DFT results

According to GGA-PBEsol, CoIrSi2 [P21] has a density ρ of 10.63 g cm⁻³, a mean nearest-neighbour distance of 2.356 Å, a unit-cell edge length a of 4.562 Å, a b lattice parameter of 4.594 Å, a c of 4.579 Å and a conventional unit cell angle β of 90.06 degrees.

According to GGA-PBEsol, ordered Ba<sub>0.5</sub>Sr<sub>0.5</sub>TaO<sub>3</sub> [P4/mmm] has an atomic volume of 13 Å³ per atom.

At the r²SCAN level, ordered Sn<sub>0.25</sub>Si<sub>0.25</sub>Ge<sub>0.5</sub> [P3m1] (+1.2% uniaxial deformation along [11-20]) shows a strain energy E<sub>s</sub> of 1.302 meV/atom and a uniaxial normal stress (compression negative) of 1.351 GPa.

At the HSE level, ordered In<sub>0.5</sub>Ga<sub>0.5</sub>P<sub>0.5</sub>As<sub>0.5</sub> [Pmm2] (-1.5% (001) biaxial strain) shows a calculated VBM–CBM gap of 0.9 eV.

According to GGA-PBEsol, Mn<sub>2</sub>CaSe<sub>4</sub> [Fd-3m] has a net magnetic moment μ of 1.1 μB per atom.

At the PET-OMAD-S (machine-learned potential) level, w-boron nitride (+1.2% (0001) biaxial strain) shows a min. optical phonon freq. at Γ (imag. as negative) of 437.4 cm⁻¹.

At the GGA-PBE level, a sheet of GeS shows an electron affinity of 3.3 eV.

At the PET-OMat-S (machine-learned potential) level, Cs2CuCoF6 [Fm-3m] shows an atomic volume of 16 Å³ per atom.

According to PBE+D3(BJ), cubic cesium lead bromide (-2.4% uniaxial deformation along [111]) has an atomic volume of 42 Å³ per atom. When unstrained CsPbBr3 (Pm-3m) is measured, the volume is 40.45 Å³/atom (diffraction).

According to GGA-PBE, hexagonal Gd2O3 [P-3m1] has a unit-cell edge length a of 3.743 Å, a c of 5.961 Å, a density ρ of 8.321 g cm⁻³ and a mean nearest-neighbour distance of 2.326 Å. Measurements on Gd2O3 (Ia-3) find a density of 7630 kg/m³.

At the DFT-LDA level, LaB<sub>2</sub>O<sub>4</sub>Cl [P-1] (external pressure of 12 GPa) (remark: doubtful) shows a m<sub>h</sub>* (harmonic average over directions) of 2.043 m₀.

According to GGA-PBEsol, ordered Sn<sub>0.5</sub>Si<sub>1.5</sub>GeC [Pmm2] (+2% (001) biaxial strain) has an electronic DOS in a window of about ±0.2 eV centered on the Fermi energy of 0.224 states/eV per atom, a strain energy E<sub>s</sub> of 7.301 meV/atom and a ⟨σ<sub>∥</sub>⟩ (tension positive) of 3.417 GPa.